{"formula": "Mg2CdHg4S7", "sg": "R3m", "case": "(0001)-plane biaxial strain: +1.5%", "xc": "AM05", "average volume per atom [Å3/atom]": 25.4}
{"formula": "Cd4HgSeTe4", "sg": "I-4m2", "xc": "HISS", "K_0 [GPa]": 46}
{"formula": "Ga2Al3O8", "sg": "C2/m", "case": "(010)-plane biaxial strain: -2%", "xc": "DFT-HSE06", "theoretical band gap [eV]": 0.00}
{"formula": "MgCdS2", "sg": "P-4m2", "xc": "DFT-r2SCAN", "unit cell dimension a [angstrom]": 4.086, "lattice parameter c [angstrom]": 5.739, "crystal density [g/cm3]": 3.481, "average nearest-neighbour interatomic distance [angstrom]": 2.474, "shortest Mg nearest-neighbour distance [angstrom]": 2.450, "maximum distance from Mg to its first-shell neighbors [angstrom]": 2.450}
{"formula": "Mo2Al", "sg": "P-3m1", "xc": "DFT (LDA)", "remark": "without LO-TO splitting", "highest-frequency Γ mode without LO–TO splitting [cm^-1]": 310}
{"formula": "Mg2CdO3", "sg": "P4/nmm", "xc": "DFT-r2SCAN", "lowest zone-center optical phonon frequency (negative if imaginary) [cm^-1]": 76.04, "average lattice thermal conductivity at 300 K [W m⁻¹ K⁻¹]": 6.557, "lattice thermal conductivity κ_⊥ (normal to c) at 300 K [W m⁻¹ K⁻¹]": 7.918, "c-axis lattice thermal conductivity at 300 K [W m⁻¹ K⁻¹]": 3.836, "isotropic average of the lattice thermal conductivity tensor at 300 K in the absence of isotopic disorder [W m⁻¹ K⁻¹]": 6.643}
{"formula": "Ir4Mg3In5", "sg": "P-43m", "xc": "DFT-r2SCAN", "remark": "without LO-TO splitting", "highest-frequency Γ mode without LO–TO splitting [cm^-1]": 252}
{"formula": "Mg2CdC3N6", "sg": "C2/m", "xc": "DFT-r2SCAN", "hole conductivity effective mass (directional harmonic mean) [mₑ]": 1.054, "highest phonon frequency at q = 0 for the cell used in the calculation [cm^-1]": 2138, "enthalpy of mixing ΔH_mix from the R-3m end members MgCN2 and CdCN2 [meV atom⁻¹]": 5.760}
{"formula": "Zn2PCl2", "sg": "C2/m", "xc": "DFT-r2SCAN", "lowest zone-center optical phonon frequency (negative if imaginary) [cm^-1]": -67.35, "average electronic part of the relative permittivity": 4.997, "long-wavelength index of refraction (isotropic average)": 2.235}
{"formula": "Ti3CoIr2Al6", "sg": "Cmmm", "case": "at 5 GPa", "xc": "vdW-DF", "N(E) within ~0.4 eV of E_F [states/eV per atom]": 0.640}
{"formula": "Ba2OsBiO6", "sg": "R-3", "case": "+1.5% axial strain in the [1-100] direction", "xc": "rev-vdW-DF2", "remark": "not the ground state", "maximum site-projected spin moment [Bohr magnetons]": 1.987}
{"formula": "CdCo3O4", "sg": "R3m", "xc": "DFT-PBEsol", "remark": "not the ground state", "heat of formation [eV per atom]": -0.68}
{"formula": "ordered Ga0.2Al0.8Sb", "sg": "Cm", "xc": "DFT-HSE06", "average volume per atom [Å3/atom]": 29.3}
{"formula": "Cs3RbNa2As2", "sg": "P3m1", "case": "on the lattice of Cs3RbNa2P2", "xc": "DFT-r2SCAN", "lowest zone-center optical phonon frequency (negative if imaginary) [cm^-1]": 36.33}
{"formula": "Hf4SbC2As", "sg": "P-6m2", "xc": "MACE-MPA-0 (machine-learned potential)", "heat of formation [eV per atom]": -0.91}
{"formula": "CdSnZn2Te4", "sg": "C2/m", "xc": "DFT-PBEsol", "N(E) within ~0.2 eV of E_F [states/eV per atom]": 0.169, "isotropic shear modulus μ (Hill approximation) [GPa]": 27.55, "aggregate Young's modulus Y (VRH) [GPa]": 71.35, "Voigt-Reuss-Hill Poisson ratio ν_VRH": 0.295, "speed of sound (longitudinal, polycrystalline) [km/s]": 3.654, "transverse wave speed c_T in a polycrystalline solid [km/s]": 1.971}
{"formula": "SnSi4C5", "sg": "Imm2", "xc": "TASK", "hole conductivity effective mass (directional harmonic mean) [mₑ]": 0.570}
{"formula": "Al2CO", "sg": "P-4m2", "xc": "DFT-r2SCAN", "heat of formation [eV per atom]": -1.47}
{"formula": "SrBrCl", "sg": "P4/mmm", "case": "2/2 SL", "xc": "DFT-r2SCAN", "average volume per atom [Å3/atom]": 31.2}
{"formula": "ordered Ta0.5Nb0.5Au", "sg": "P4/mmm", "xc": "DFT (LDA)", "average volume per atom [Å3/atom]": 16.7}
{"formula": "La3LuO6", "sg": "P3m1", "case": "+1.2% axial strain in the [0001] direction", "xc": "DFT-r2SCAN", "remark": "without LO-TO splitting", "highest-frequency Γ mode without LO–TO splitting [cm^-1]": 546}
{"formula": "RuCu", "sg": "Pmma", "xc": "r2SCAN+rVV10", "heat of formation [eV per atom]": 0.29}
{"formula": "L12 TiNi3", "sg": "Pm-3m", "xc": "TPSS", "theoretical band gap [eV]": 0.00}
{"formula": "WFeIrRh", "sg": "I-4m2", "xc": "DFT-PBEsol", "K_0 [GPa]": 298}
{"formula": "Ga2Al2N3P", "sg": "Cmm2", "xc": "DFT-HSE06", "theoretical minimum direct energy gap [eV]": 0.869}
{"formula": "rock salt silver iodide", "xc": "DFT-r2SCAN", "average volume per atom [Å3/atom]": 28.7, "measured": "AgI (P6mm): volume = 34.45 Å³/atom (diffraction)"}
{"formula": "CMo2", "sg": "P-3m1", "case": "+1.5% biaxial strain in the (10-10) plane, other dimensions held", "xc": "PET-OMAD-S (machine-learned potential)", "lowest zone-center optical phonon frequency (negative if imaginary) [cm^-1]": 159.2}
{"formula": "FeNi4", "sg": "Immm", "case": "+3% biaxial strain in the (100) plane, other dimensions held", "xc": "EAM (force field)", "lowest zone-center optical phonon frequency (negative if imaginary) [cm^-1]": 82.73}
{"formula": "gallium(III) selenide", "sg": "C2/m", "xc": "DFT (LDA)", "average volume per atom [Å3/atom]": 23.6, "measured": "Ga2Se3 (Cc): volume = 24.56 Å³/atom (diffraction)"}
{"formula": "W2TaSi6", "sg": "Fmmm", "xc": "DFT-r2SCAN", "average volume per atom [Å3/atom]": 13.8}
{"formula": "ordered Cd0.25Zn0.75Se", "sg": "P-4m2", "case": "+1.5% equibiaxial strain in (110), other strain components zero", "xc": "GLLB-SC", "theoretical band gap [eV]": 1.68, "measured": "Cd0.25Zn0.75Se (alloy, F-43m): band gap = 2.46 eV (film, 15 K, photoluminescence)"}
{"formula": "SrCoCu2O4", "sg": "P4/mmm", "xc": "DFT-r2SCAN", "remark": "doubtful: the cell isn't fully relaxed", "N(E) within ~0.4 eV of E_F [states/eV per atom]": 0.499, "spin polarisation in the vicinity of the Fermi level [%]": -29.91, "maximum site-projected spin moment [Bohr magnetons]": 1.902, "enthalpy of mixing ΔH_mix from the P4/mmm end members SrCu3O4 and SrCo3O4 [meV atom⁻¹]": -20.47}